PBEsol run on Sc3WRe5 in R-3m finished: ΔH_f = -0.3 eV/atom
G₀W₀@r²SCAN run on Hf3SiO8 in P-43m finished: computed QP gap at the G0W0 level = 6.61 eV
r²SCAN+rVV10 run on Ga5O6N in C2/m finished: atomic volume = 11 Å³/atom
a search for surface states (r²SCAN) run on SnTe3O8 in Ia-3 finished: computed extent of unoccupied surface states into the band gap = 0.15 eV, computed extension of filled surface states into the gap from the valence band edge = 0.42 eV, computed energy range of the band gap covered by surface states = 0.57 eV
r²SCAN run on MnNi3Pt4 in I4/mmm finished: shear modulus = 95 GPa, modulus of elasticity = 248 GPa
r²SCAN+rVV10 run on SnGe2As4 in I-4 finished: atomic volume = 25 Å³/atom
r²SCAN+rVV10 run on CuNiPtTe3 in C2/m finished: shear modulus = 21 GPa, modulus of elasticity = 55 GPa
G₀W₀@r²SCAN (with r²SCAN's spin-orbit coupling added) run on InAlN2 in Pmc21 finished: computed smallest direct gap from G0W0 with spin-orbit coupling = 2.84 eV, computed energy difference between the lowest direct and fundamental quasiparticle gaps (G₀W₀ including spin–orbit coupling) = 0.00 eV
r²SCAN+rVV10 run on Sc3TaC3 in C2/m, dilute O solute finished: enthalpy of solution of O substituting for C = -7.07 eV, enthalpy of solution of O substituting for C at the solubility limit = -0.06 eV, change in supercell volume on replacing one carbon atom with oxygen = -6.0 Å3
PBEsol run on MgB2C2 in P-31m, (0001) face finished: E_surf = 1.1 J/m^2
r²SCAN+rVV10 run on AgSnF6 in P-1, (010) face finished: ionization potential (semilocal DFT) = 9.14 eV, electron affinity E_ea calculated with a semilocal XC functional = 8.14 eV
r²SCAN+rVV10 run on NaLi11Cu6Sn6 in P3m1, (0001) face finished: E_surf = 0.5 J/m^2
r²SCAN+rVV10 run on SrPb4Bi5Cu5O10Se5 in P4/n finished: computed VBM–CBM gap = 0.3 eV
r²SCAN run on SrIr4Zn8 in I4/mmm finished: shear modulus = 58 GPa, modulus of elasticity = 150 GPa
r²SCAN+U (on a learned potential's structures, which DFT didn't relax again where its forces were small, with any size correction from that potential's own relaxations) run on double perovskite Ba2NiMoO6 in Fm-3m, ion: O, by: vacancy, directions: 1 finished: diffusion barrier of oxygen vacancies along the easiest route = 1.48 eV
a hybrid's calculation of manganese's light (HSE06 ΔSCF on r²SCAN+U's structure, scaled to measurement) run on LuZn(PO4)(SO4) in I-4m2 finished: Mn²⁺ photoluminescence (PL) energy = 2.56 eV
r²SCAN run on BaIr2In9 in P6/mmm finished: net magnetic moment μ = 0.0 Bohr magnetons per atom
r²SCANh run on Cu4Mg8Al3SiSe16 in Cmm2 finished: atomic volume = 24 Å³/atom
r²SCAN run on HfTi2TaNbC4N in Imm2 finished: K_0 = 285 GPa
r²SCAN run on Zr5N6 in P63/mmc, (10-13) face finished: E_surf = 2.0 J/m^2
PBEsol run on MgIn3As3Te in C2/m finished: computed VBM–CBM gap = 0.0 eV
r²SCAN run on ThNiSn in F-43m finished: atomic volume = 24 Å³/atom [experimental value: volume = 23.31 Å³/atom (diffraction)]
r²SCAN run on Hf15OsO32 in P1, (111) face finished: E_surf = 1.5 J/m^2
HSE06 run on CsC6O3NH4 in P21/c finished: computed VBM–CBM gap = 3.8 eV
r²SCAN run on LaCu4P3 in P4/nmm, (103) face finished: E_surf = 0.9 J/m^2
r²SCAN+rVV10, against HSE06's band edges run on MgAl2Te2S2 in R-3m, lithium at the magnesium position (Li_Mg) finished: E_A − E_V = 0.54 eV, depth of the defect's deepest level from the nearer band edge = 0.54 eV, peak emission energy E_em of the defect = 2.09 eV, classical capture barrier = 2.59 eV
r²SCAN run on LiBTeO5 in P-1 finished: r2SCAN electronic dielectric constant = 3.50
HSE06 run on Zn2VO4 in Imma finished: ΔH_f = -2.0 eV/atom
r²SCAN run on Fe3Co7 in R-3m, (11-20) face finished: E_ads(O) from r2SCAN = -0.77 eV
r²SCAN run on K7LaIrTa7O24 in P1 finished: computed VBM–CBM gap = 1.2 eV
HSE06 run on Ag3AsSe4 in Pmn21 finished: computed VBM–CBM gap = 0.9 eV
r²SCAN run on La3NiAlS7 in P63 finished: ρ = 4.43 g/cm^3, energy above the lowest-energy combination of other phases = -16 meV/atom, cohesive energy = 5.35 eV/atom